Simulation summary

DFT (r2SCAN) predicts that ZrTiSi4 in C2/m has an a-axis length of 9.398 Å, a length of lattice vector b of 3.073 Å, a length of lattice vector c of 6.789 Å, a volumetric mass density of 4.562 g cm⁻³, a mean NN distance of 2.627 Å and a lattice parameter β (conventional cell) of 111.0 degrees.
hybrid DFT (HSE06) gives LiHSe in Cc an a-axis length of 5.869 Å, a length of lattice vector b of 5.870 Å, a length of lattice vector c of 6.393 Å, a volumetric mass density of 2.625 g cm⁻³, a mean NN distance of 1.848 Å and a lattice parameter β (conventional cell) of 93.26 degrees.
DFT (r2SCAN) gives BaCu3O4 in Cmmm (+2% biaxial strain in the (010) plane) an a-axis length of 5.619 Å, a length of lattice vector b of 10.87 Å, a length of lattice vector c of 4.033 Å, a volumetric mass density of 5.287 g cm⁻³, a mean NN distance of 2.041 Å and a smallest first-neighbour distance of barium of 2.847 Å. Measurements on BaCu3O4 (Cmmm) find a = 5.54, b = 10.97, c = 3.94 Å (diffraction, on the paper's own axes).
rVV10 predicts that Sn$_{2}$MoS$_{6}$ in R$\bar{3}$ has an a-axis length of 6.490 Å, a length of lattice vector c of 16.55 Å, a volumetric mass density of 4.337 g cm⁻³ and a mean NN distance of 2.492 Å.
r²SCAN+rVV10 gives HfZrSe2Te2 in P3m1 an a-axis length of 3.877 Å, a length of lattice vector c of 13.01 Å, a volumetric mass density of 6.697 g cm⁻³ and a mean NN distance of 2.751 Å.
DFT (r2SCAN) predicts that MgSiAs2 in Pna21 has an a-axis length of 6.849 Å, a length of lattice vector b of 8.309 Å, a length of lattice vector c of 6.607 Å, a volumetric mass density of 3.573 g cm⁻³, a mean NN distance of 2.410 Å and an average distance between Mg and its 4 nearest neighbours of 2.618 Å.
DFT (r2SCAN) predicts that Al$_{3}$In$_{2}$As$_{3}$P$_{2}$ in R3m (-1% biaxial strain parallel to (0001)) has an a-axis length of 4.040 Å, a length of lattice vector c of 50.17 Å, a volumetric mass density of 4.196 g cm⁻³, a mean NN distance of 2.430 Å, a smallest first-neighbour distance of arsenic of 2.459 Å and a maximum distance from As to its first-shell neighbors of 2.635 Å.
DFT (r2SCAN) gives Ti2VMoN2 in Imm2 an a-axis length of 4.026 Å, a length of lattice vector b of 4.244 Å, a length of lattice vector c of 8.345 Å, a volumetric mass density of 6.304 g cm⁻³ and a mean NN distance of 2.002 Å.
DFT (r2SCAN) predicts that MnP-type WP in Pnma (+1% uniaxial strain along [100]) has an a-axis length of 5.795 Å, a length of lattice vector b of 3.261 Å, a length of lattice vector c of 6.184 Å, a volumetric mass density of 12.21 g cm⁻³, a mean NN distance of 2.467 Å and a smallest first-neighbour distance of phosphorus of 2.467 Å. Experiment gives WP (MnP-type orthorhombic, Pnma) a = 5.722, b = 3.243, c = 6.211 Å (300 K, Pnma setting, powder X-ray diffraction, on the paper's own axes). Experiment gives unstrained WP (MnP-type, Pnma) a density of 12.3 g/cm³.
hybrid DFT (HSE06) gives ordered Ga$_{0.75}$Al$_{0.25}$P in Pm an a-axis length of 6.348 Å, a length of lattice vector b of 3.858 Å, a length of lattice vector c of 6.678 Å, a volumetric mass density of 3.656 g cm⁻³, a mean NN distance of 2.365 Å and a lattice parameter β (conventional cell) of 90.02 degrees.
r²SCAN+D3(BJ) predicts that TiTeSe$_{2}$S$_{2}$ in P$\bar{1}$ (+1.2% biaxial strain parallel to (100)) has an a-axis length of 6.979 Å, a length of lattice vector b of 7.149 Å, a length of lattice vector c of 7.394 Å, a volumetric mass density of 4.586 g cm⁻³, a mean NN distance of 2.528 Å and a smallest first-neighbour distance of sulfur of 2.447 Å.
r²SCAN+D3(BJ) predicts that ZrPtSe2Te2 in P3m1 (+1.5% uniaxial strain along [11-20]) has an a-axis length of 3.872 Å, a length of lattice vector c of 11.85 Å, a volumetric mass density of 7.482 g cm⁻³, a mean NN distance of 2.675 Å, a smallest first-neighbour distance of selenium of 2.569 Å and a maximum distance from Se to its first-shell neighbors of 2.701 Å.
hybrid DFT (HSE06) gives Cd5SSeTe3 in R3m (+1.6% uniaxial strain along [0001]) an a-axis length of 4.464 Å, a length of lattice vector c of 55.93 Å, a volumetric mass density of 5.450 g cm⁻³, a mean NN distance of 2.705 Å, a smallest first-neighbour distance of selenium of 2.669 Å and a maximum distance from Se to its first-shell neighbors of 2.712 Å.
DFT (r2SCAN) gives Al$_{2}$GaP$_{3}$ in P3m1 (-2.4% [0001] uniaxial strain) an a-axis length of 3.884 Å, a length of lattice vector c of 9.236 Å, a volumetric mass density of 2.981 g cm⁻³, a mean NN distance of 2.338 Å, a smallest first-neighbour distance of aluminum of 2.335 Å and a maximum distance from Al to its first-shell neighbors of 2.361 Å.
DFT (r2SCAN) predicts that In$_{3}$Ru in P4$_{2}$/mnm has an a-axis length of 7.022 Å, a length of lattice vector c of 7.298 Å, a volumetric mass density of 8.224 g cm⁻³, a mean NN distance of 2.669 Å, a smallest first-neighbour distance of indium of 2.652 Å and a maximum distance from In to its first-shell neighbors of 2.784 Å. As measured, it has a = 7.003, c = 7.247 Å (diffraction).
DFT (r2SCAN) gives tellurium dioxide in Fdd2 (+1% biaxial strain parallel to (001)) an a-axis length of 8.288 Å, a length of lattice vector b of 10.49 Å, a length of lattice vector c of 4.454 Å, a volumetric mass density of 5.474 g cm⁻³, a mean NN distance of 1.884 Å and a smallest first-neighbour distance of tellurium of 1.884 Å. Measurements on unstrained TeO2 (paratellurite, P41212) find a density of 6 g/cm³ (293 K).